DFT results

Ta4Pd3Te16 in C2/m by DFT-HSE06 -> theoretical band gap with spin-orbit coupling 0.00 eV; vs experimental value: band gap = 0 eV (a metal, no gap)
Ir2CoSc3 in Cmmm, #65 by DFT-r2SCAN -> theoretical band gap with spin-orbit coupling 0.00 eV
SnZnAu6Ba2 in C2/m, #12 by DFT-r2SCAN -> theoretical band gap with spin-orbit coupling 0.00 eV
La3AuIn3 in C2/m by DFT-r2SCAN -> theoretical band gap with spin-orbit coupling 0.00 eV
ordered YTe0.5Se0.5 in R3m, #160 by DFT-HSE06 -> theoretical band gap with spin-orbit coupling 0.00 eV
K3CaIrO6 in R-3c by DFT-r2SCAN -> theoretical band gap with spin-orbit coupling 0.00 eV
Ir2RhCo in Cm, #8 by DFT-r2SCAN -> theoretical band gap with spin-orbit coupling 0.00 eV
PtBa2Si3 in Pmm2, #25 by DFT-r2SCAN -> theoretical band gap with spin-orbit coupling 0.00 eV
Sn2CuBaSe4 in Cmcm, #63 by r2SCAN+rVV10 -> theoretical band gap with spin-orbit coupling 0.00 eV
orthorhombic cobalt diantimonide by DFT-r2SCAN -> theoretical band gap with spin-orbit coupling 0.00 eV; vs experimental value: CoSb2 (P21/c): band gap = 0.17 eV (thermal gap)
BiAmRu2O7 in Imma by DFT-r2SCAN -> theoretical band gap with spin-orbit coupling 0.00 eV
ScInTe2 in R3m by DFT-HSE06 -> theoretical band gap with spin-orbit coupling 0.00 eV
Sc9MgHf2 in P4/mmm by DFT-r2SCAN -> theoretical band gap with spin-orbit coupling 0.00 eV
Rh2Ca3Sb3 in Cmcm, #63 by DFT-r2SCAN -> theoretical band gap with spin-orbit coupling 0.00 eV
Hf4C2BiP in P-6m2, #187 by DFT-r2SCAN -> theoretical band gap with spin-orbit coupling 0.00 eV
BiCaO3 in Pnma, #62 by DFT-HSE06 -> theoretical band gap with spin-orbit coupling 0.00 eV
Co2NiPt6 in Fmmm by DFT-r2SCAN -> theoretical band gap with spin-orbit coupling 0.00 eV
Pt3Zn3Ga in R-3m by DFT-r2SCAN -> theoretical band gap with spin-orbit coupling 0.00 eV
CrTeS in R-3m, #166 by r2SCAN+rVV10 -> theoretical band gap with spin-orbit coupling 0.00 eV
Sn2Ni2La in P4/nmm, #129 by DFT-r2SCAN -> theoretical band gap with spin-orbit coupling 0.00 eV
Sn6Rh2Ni in P21/c, #14 by DFT-r2SCAN -> theoretical band gap with spin-orbit coupling 0.00 eV
PbCoTc2O8 in C2/m by r2SCAN+U -> theoretical band gap with spin-orbit coupling 0.00 eV
AuSi in C2/m, #12 by DFT-HSE06 -> theoretical band gap with spin-orbit coupling 0.00 eV
Bi3GaCa3 in Pnma, #62 by r2SCAN+rVV10 -> theoretical band gap with spin-orbit coupling 0.00 eV
Ni3Te2Se4 in C2/m by DFT-r2SCAN -> theoretical band gap with spin-orbit coupling 0.00 eV
InSr2TeSe5 in Cmc21, #36 by DFT-HSE06 -> theoretical band gap with spin-orbit coupling 0.00 eV
Sn2Te3 in Pnma, #62 by DFT-HSE06 -> theoretical band gap with spin-orbit coupling 0.00 eV
Pt3HoBa4O12 in C2/m, #12 by DFT-r2SCAN (remark: 4f levels left out) -> theoretical band gap with spin-orbit coupling 0.00 eV
Y2TeS in R3m by DFT-HSE06 -> theoretical band gap with spin-orbit coupling 0.00 eV
BaBi4O6Br2 in I4/mmm by r2SCAN+rVV10 -> theoretical band gap with spin-orbit coupling 0.00 eV
FeTeSe in Pmn21, #31 by DFT-r2SCAN -> theoretical band gap with spin-orbit coupling 0.00 eV
Cu2HfCa in P4/mmm, #123 by DFT-r2SCAN -> theoretical band gap with spin-orbit coupling 0.00 eV